First-principles data

Compound, Case, Method, Result, experiment
PtPdSe2S2, "2D sheet, +1.5% uniaxial strain along a shortest lattice vector", PBE, cell length a 5.699 angstrom; cell parameter along the b axis 5.737 angstrom; mean nearest-neighbour distance 2.306 angstrom; vertical distance between the top and bottom atoms 1.359 angstrom; minimum first-shell distance around Pt 2.322 angstrom; longest Pt–X distance (X = first-shell neighbor) 2.462 angstrom, -
rhombohedral aluminum carbide, +3% biaxial strain in the (0001) plane, PBE, cell length a 3.454 angstrom; cell parameter along the c axis 24.91 angstrom; density ρ 2.786 g cm⁻³; mean nearest-neighbour distance 1.996 angstrom; minimum first-shell distance around Al 1.926 angstrom; longest Al–X distance (X = first-shell neighbor) 2.148 angstrom, "unstrained Al4C3 (R-3m): a = 3.338, c = 24.989 Å (X-ray diffraction), density 2.99 g/cm³ (theoretical density)"